DFT results

Within SCAN+rVV10, Al substituting for Si (AlSi) (site 7 of 10) in SnGeSi10 (space group No. 25) (1 in every 20 substituted) is found to have a theoretical largest spacing between adjacent energy levels near the Fermi level of 0.231 eV and a theoretical energy gap between occupied and unoccupied states of 0.000 eV.
the silver gold selenide Ag3AuSe2 (space group No. 155) was studied in LDA (remark: doubtful: it includes the strain energy of another functional's geometry), where its enthalpy of formation equals 0.07 eV atom⁻¹. Measurements on Ag3AuSe2 (I4132) find a formation enthalpy of -77.17 kJ/mol (powder, 298.15 K, EMF of solid-state galvanic cells).
intermetallic VCrFe4Pt18 (space group No. 139) was studied in PET-OMat-S (machine-learned potential) (remark: not the ground state), where its enthalpy of formation equals -0.26 eV atom⁻¹.
a (11-20)-oriented MgCd2S2Te surface (space group No. 156) (film thickness 6.4 Å) was studied in HISS+SOC, where its theoretical electronic band gap equals 2.78 eV.
The (1 0 0) facet of potassium gold chloride KAuCl2 (space group No. 12) (film thickness 8.1 Å) was studied in HISS+SOC, where its valence band maximum below the vacuum level equals 7.60 eV.
Within SG4, a (1 1 0)-oriented α-zirconium monosilicide surface (film thickness 9.9 Å) (remark: doubtful: it includes the strain energy of another functional's geometry) is found to have a surface energy σ of 2.14 J/m^2.
Within r²SCAN-L, Br substituting for S (BrS) (site 7 of 8) in hafnium niobium tin sulfide HfNbSn2S8 (space group No. 156) (1 in every 24 substituted) (remark: doubtful: the cells may differ in a second way, such as a distortion that only some of them made, so their differences needn't come from the stated change) is found to have an average DOS within approximately ±0.4 eV of the Fermi level of 0.305 states/eV per atom.
A neutral vacant N site (VN) (site 5 of 7) in scandium gallium aluminum nitride ScGa3Al3N7 (space group No. 8) (simulation box of 42 atoms) was studied in DD-RSH-CAM (remark: doubtful), where its theoretical largest spacing between adjacent energy levels near the Fermi level equals 1.721 eV.
a (0001)-oriented D024 TiPt3 surface (space group No. 194) (film thickness 15.7 Å) was studied in GGA-PBEsol, where its average DOS within approximately ±0.2 eV of the Fermi level equals 0.498 states/eV per atom.
Within PBEsol+D3, a neutral vacant Mg site (VMg) (site 1 of 3) in ordered Mg0.5Cd0.5S (space group No. 156) (48-site supercell, all Δμ = 0 relative to the elemental phases) (remark: doubtful: it includes the strain energy of another functional's geometry) is found to have a defect formation enthalpy ΔHf of 6.14 eV.
Within MS-B86bl, Hf8TeSeS2 (space group No. 44) is found to have an average DOS within approximately ±0.4 eV of the Fermi level of 0.423 states/eV per atom.
CsH2I (space group No. 59) was studied in GGA-PBEsol, where its median of the energy distribution of optical transitions equals 7.207 eV.
Within GGA-PBEsol, Sc2SiGeO7 (space group No. 74) (remark: doubtful: the cell and its end members may not have kept one structure) is found to have a mixing enthalpy with respect to Fd-3m Sc2Si2O7 and Fd-3m Sc2Ge2O7 of 2.379 meV atom⁻¹.
Within HSE06, Mo substituting for Mg in post-perovskite MgGeO3 (space group Cmcm) (1 in 6) (remark: doubtful: the moment doesn't fit the electron count, so bands are partly filled on this k-mesh) is found to have a theoretical largest spacing between adjacent energy levels near the Fermi level of 2.807 eV, a theoretical energy gap between occupied and unoccupied states of 0.000 eV, a net spin magnetization integrated over the cell of 2.25 μB and a maximum local spin moment of 1.921 μB. Experimentally, undoped MgGeO3 (Pbca) has an optical gap of 5.68 eV (polycrystal, 295 K, diffuse reflectance).
The (1 1 1) facet of ceria (CeO2) (film thickness 9.3 Å) was studied in HSEsol, where its electron affinity (EA) equals 3.74 eV. Measurements on CeO2 (Fm-3m) find an electron affinity of 4 eV (from conduction band minimum versus vacuum).
Ni substituting for Sn (NiSn) in stannite-type copper cadmium tin selenide (1 in every 4 substituted) was studied in HSE06, where its theoretical energy gap between occupied and unoccupied states equals 0.000 eV, its net spin magnetization integrated over the cell equals 2 μB and its maximum local spin moment equals 1.440 μB.